Simulation summary

| Crystal | Space group | System | Method | Remark | Computed band gap [eV] | experimental value |
|---|---|---|---|---|---|---|
| orthorhombic BaS2 (barium sulfide) | Cmmm | (100)-oriented surface, 8.6 Å thick film | HSE06@PBE | - | 1.93 | BaS2 (C2/c): band gap = 2.72 eV (nanostructure, diffuse reflectance) |
| tolbachite (CuCl2) | C2/m | sheet, 3 layers | PBE+D3(BJ) | doubtful: the gap is so narrow that the bands may be crossed or inverted | 0.11 | - |
| Zr4CN3 | Pm-3m | - | AM05 | - | 0.00 | - |
| tetragonal ordered Ge0.5Si0.5O2 | P-421m | (100)-oriented surface, 6.5 Å thick film | HSE06@PBE | - | 4.79 | - |
| tetragonal Zr3GeO8 | I-42m | - | DFT-r2SCAN | - | 4.67 | - |
| 2H-CuGaO2 | - | (11-20)-oriented surface, 7.6 Å thick film | DFT-PBE | - | 0.59 | bulk CuGaO2 (delafossite): optical gap = 3.6 eV (direct absorption edge) |
| zinc-blende Si0.5Ge0.5 | F-43m | - | DFT-r2SCAN | - | 0.78 | Si0.5Ge0.5 (alloy, amorphous): optical gap = 1.43 eV (film, hydrogenated a-Si,Ge:H, about 50 at.% Ge, magnetron sputtered, Tauc plot) |
| vacancy-ordered double perovskite Rb2TeCl6 | Fm-3m | (111)-oriented surface, 6.1 Å thick film | HSE06@PBE | - | 3.58 | bulk Rb2TeCl6 (Fm-3m): optical gap = 2.38 eV (300 K, diffuse reflectance) |
| alpha-GeSe | - | 2D sheet, 1 layer thick | HSE06@PBE | - | 1.61 | GeSe (Pnma): band gap = 1.26 eV (nanostructure, 4 layers, diffuse reflectance) |
| rhombohedral NaNbO3 | R3c | (11-20)-oriented surface, 11.0 Å thick film | DFT-PBE | - | 2.53 | bulk NaNbO3 (Pbcm): band gap = 3.4 eV (approximate typical value) |
| hexagonal Ta9Co2S6 (tantalum cobalt sulfide) | P-62m | - | DFT-PBEsol | - | 0.00 | - |
| orthorhombic MgZn4S3O2 | Imm2 | - | HSE03 | - | 1.84 | - |
| Ba2ZrTiO6 | Fm-3m | - | r²SCAN0 | - | 4.88 | Ba2ZrTiO6 (alloy, Pm-3m): band gap = 3.3 eV (diffuse reflectance) |
| rhombohedral ordered Cd0.5Zn0.5S | R3m | (11-20)-oriented surface, 7.9 Å thick film | DFT-HSE06 | - | 3.14 | - |
| monoclinic ordered Si2.5Ge0.5N4 | Pm | - | DFT-PBEsol | - | 3.99 | - |
| WMoTe2Se2 | - | 2D sheet | DFT-PBEsol | - | 1.32 | - |
| hexagonal InAlO3 (indium aluminum oxide) | P63/mmc | (10-10)-oriented surface, 8.5 Å thick film | DFT-HSE06 | - | 2.90 | - |
| monoclinic ordered Al0.5Ga0.5As | Cm | (010)-oriented surface, 9.9 Å thick film | HSE06@PBE | - | 2.01 | - |
| Ge2STe | Cm | (010) surface, 8.1 Å film | revPBE | - | 1.05 | - |
| InBN2 | P3m1 | - | DFT-PBEsol | - | 0.74 | - |
| tetragonal YScInN3 (yttrium scandium indium nitride) | I4mm | (110)-oriented surface, 9.5 Å thick film | DFT-PBE | - | 0.76 | - |
| Ga3P2As | P3m1 | (11-20) surface, 7.8 Å film | HSE06@PBE | - | 1.74 | - |
| orthorhombic Ti2CTeSe | Cmcm | - | DFT-HSE06 | - | 0.00 | - |
| monoclinic Al4AsPSb2 | Pm | - | DFT-HSE06 | - | 1.14 | - |
| orthorhombic ZrMoSi (zirconium molybdenum silicide) | Fmmm | (110)-oriented surface, 8.8 Å thick film | DFT-PBEsol | - | 0.00 | - |
| monoclinic Ga2AsI | Cm | - | DFT-r2SCAN | - | 0.00 | - |
| rock-salt ZrC | - | (001)-oriented surface, 14.1 Å thick film | DFT-PBE | - | 0.00 | - |
| orthorhombic Li2GeO3 | Cmc21 | (100)-oriented surface, 9.7 Å thick film | HSE06@PBE | - | 5.65 | bulk Li2GeO3 (Cmc21): optical gap = 6.0 eV |
| orthorhombic Na4SeSO8 | F222 | - | mBJ | - | 6.55 | - |
| face-centered cubic Pd | - | - | RPBE | - | 0.00 | band gap = 0 eV (a metal, no gap) |
| hexagonal AgIn intermetallic | P-6m2 | - | DFT (LDA) | - | 0.00 | - |
| rock-salt CdS | - | (001)-oriented surface, 13.5 Å thick film | DFT-PBEsol | - | 0.00 | bulk CdS (greenockite, P63mc): band gap = 2.4 eV |